TiAl2 in P2/m was studied in EAM (force field), where its V/N equals 17.2 Å³/atom. Measurements on TiAl2 (Cmmm) find a volume of 16.09 Å³/atom (diffraction).

ordered Sn0.25Si0.25Ge0.5 in R3m was studied in GFN1-xTB (tight binding), where its V/N equals 25.3 Å³/atom.

Within HSE06, SrCa2LaIr in P4/mmm is found to have a V/N of 37.4 Å³/atom.

Within PBEsol, ordered Sc0.25Ga0.25Al0.5N in P4mm (pressure: 6 GPa) is found to have a V/N of 9.2 Å³/atom.

Ca4AsSbO in I4mm ((100) biaxial strain, ε = +1.6%) was studied in PBEsol+D3, where its V/N equals 23.8 Å³/atom.

ordered In0.2Al0.8Sb0.2As0.8 in R3m ((11-20) biaxial strain, ε = +1%) was studied in PET-OMAD-S (machine-learned potential), where its V/N equals 25.4 Å³/atom.

ZrCoGe2 in P4/nmm was studied in vdW-DF3-opt1, where its V/N equals 15.7 Å³/atom.

Within revPBE0, ordered BaSe0.5S0.5 in P4/mmm is found to have a V/N of 35.5 Å³/atom.

Within PET-OMAD-S (machine-learned potential), CuAl2SbSe2 in I-4m2 is found to have a V/N of 23.7 Å³/atom.

Within Stillinger-Weber (force field), ordered Cd0.6Hg0.4S0.8Se0.2 in R3m is found to have a V/N of 25.5 Å³/atom.

Within HSE06, Sc2AgGa3 in Pmm2 (pressure: 4 GPa) is found to have a V/N of 17.4 Å³/atom.

Na2HgSnSeS3 in P1 was studied in PBEsol, where its V/N equals 27.5 Å³/atom.